Simulation summary

In experiments on unstrained GaTe (C2/m), the volume is 29.94 Å³/atom (diffraction). When rock-salt GaTe (ε_[111] = -1%, uniaxial) is calculated with HISS+SOC, the volume is 25.0 Å³/atom.
We ran hybrid DFT (HSE06) on Cs₂H₂FCl₃ in Fmm2 and found that its calculated band gap is 6.15 eV.
We ran HSEsol on cubic perovskite KMgF₃ and found that its calculated band gap is 9.55 eV.
We ran hybrid DFT (HSE06) on ilmenite NiTiO3 in R-3 (-1.5% uniaxial strain along [0001]) (remark: not the ground state) and found that its calculated band gap is 4.07 eV.